Calculated properties

formula, symmetry, system, expt., theory, remark, result
rhombohedral Rb2KIn3Sb2, R-3m, -, -, PBEsol, -, heat of formation -0.13 eV per atom
monoclinic germanium(IV) selenide, C2/c, -, -, CHGNet 0.3.0+D3(BJ) (machine-learned potential), -, volume per atom 25.8 Å³/atom
hexagonal ZrPo, P63/mmc, "ε_[1-100] = +1%, uniaxial", unstrained ZrPo (P63/mmc): volume = 24.30 Å³/atom (diffraction), PBEsol+SOC, -, volume per atom 25.2 Å³/atom
hexagonal TaCrPt6, P-6m2, -, -, r²SCAN, -, volume per atom 15.3 Å³/atom
rhombohedral Rb5LiSbAs, R3m, using the K5LiSbAs cell parameters, -, r²SCAN, -, computed band-gap energy 1.20 eV
tetragonal Ni4GaSn2Sb, I4/mmm, -, -, PBEsol, -, lowest Γ-point phonon frequency excluding acoustic modes (imaginary reported as negative) -131.4 1/cm
Sr3Sb2P, P-62m, -, -, TM, doubtful: the gap is so narrow that the bands may be crossed or inverted, computed minimum vertical band gap 0.875 eV
orthorhombic Ti2Pt3Ni3, Pmmm, "ε_[010] = +0.5%, uniaxial", -, r²SCAN, -, total energy per atom referenced to zero strain 0.205 meV atom⁻¹; applied uniaxial stress (σ > 0 for tension) 1.200 GPa
rhombohedral In6AlP5Sb2, R3m, -2.4% equibiaxial strain in (0001), -, r²SCAN, -, unit-cell parameter a 4.152 Å; c-axis length 74.63 Å; calculated density 4.983 g/cm3; mean nearest-neighbour distance 2.554 Å; min. Sb–1NN distance 2.651 Å; distance from antimony to the furthest atom in its first coordination sphere 2.814 Å
trigonal mercury monoxide, P3221, "ε_[11-20] = +2%, uniaxial", unstrained HgO (Imm2): volume = 16.13 Å³/atom (diffraction), r2SCAN+D3(BJ), doubtful: two programs disagree under rev-vdW-DF2, volume per atom 16.3 Å³/atom
hexagonal manganous sulfide, P63mc, -, "ordered moment = 5 μB (wurtzite, for Mn)", HSE06, not the ground state, max. atomic spin moment ms 4.547 μ_B
CuMnO2, P-1, -2% uniaxial strain along [100], "unstrained CuMnO2 (triclinic low-temperature crednerite (C-1 setting), P-1): ordered moment = 3.03 μB (for Mn, 4 K, neutron powder diffraction)", HSE06, -, max. atomic spin moment ms 3.754 μ_B; total energy per atom referenced to zero strain 4.027 meV atom⁻¹; applied uniaxial stress (σ > 0 for tension) -5.223 GPa
triclinic C4N5Se3, P-1, -2% equibiaxial strain in (001), -, r2SCAN+D3(BJ), -, total energy per atom referenced to zero strain 2.058 meV atom⁻¹; mean in-plane stress (negative in compression) -1.251 GPa
triclinic NaAg3C4N4S4, P1, -, -, HSE06, -, computed band-gap energy 3.92 eV
rhombohedral bismuth nickel oxide, R3c, "ε_[0001] = +1%, uniaxial", -, PBEsol, -, total energy per atom referenced to zero strain 0.355 meV atom⁻¹; applied uniaxial stress (σ > 0 for tension) 1.233 GPa
fcc Ir, Fm-3m, -, "C44 = 256 GPa (single crystal, 300 K), Poisson's ratio = 0.26, longitudinal speed of sound = 5380 m/s, or 5.38 km/s (fcc, 293 K), transverse speed of sound = 3.145 km/s (298 K, quasi-isotropic), Debye temperature = 420 K (calorimetric, limit T to 0 K)", PBEsol, -, elastic stiffness c44 286.5 GPa; Hill-averaged Poisson ratio 0.240; aggregate compressional wave velocity VP 5.601 km/s; transverse wave speed cT in a polycrystalline solid 3.275 km/s; θD^el 448.1 K
orthorhombic RuCoAl, Cmcm, -, -, PBEsol, -, unit-cell parameter a 4.176 Å; b 8.473 Å; c-axis length 4.241 Å; calculated density 8.277 g/cm3; mean nearest-neighbour distance 2.450 Å
tetragonal Mg2CdZn2Te5, I-4m2, -, -, PBEsol, -, directional harmonic mean hole mass ⟨1/mh*⟩⁻¹ 0.278 mₑ
Mn2CoN, P-6m2, -, -, PBEsol, -, volume per atom 9.0 Å³/atom
triclinic Ag2Zn2AlGaSe6, P1, "ε_[010] = -4.5%, uniaxial", -, LDA, -, computed band-gap energy 0.17 eV
monoclinic Pb3Cd2Sn3S8, Cm, -, -, PBEsol, -, volume per atom 23.4 Å³/atom
tetragonal Ni12AlSb3, P4/mmm, using the Ni12AlAs3 cell parameters, -, vdW-DF-C09, -, mean density of states in a window of roughly ±0.4 eV centred on EF 0.608 states/eV per atom
rhombohedral InBiS2, R-3m, +1.6% equibiaxial strain in (0001), -, HSE06, -, computed band-gap energy 0.00 eV
Sn2S3Se, C2/m, -, -, PET-OMat-S+D3(BJ) (machine-learned potential), -, volume per atom 23.5 Å³/atom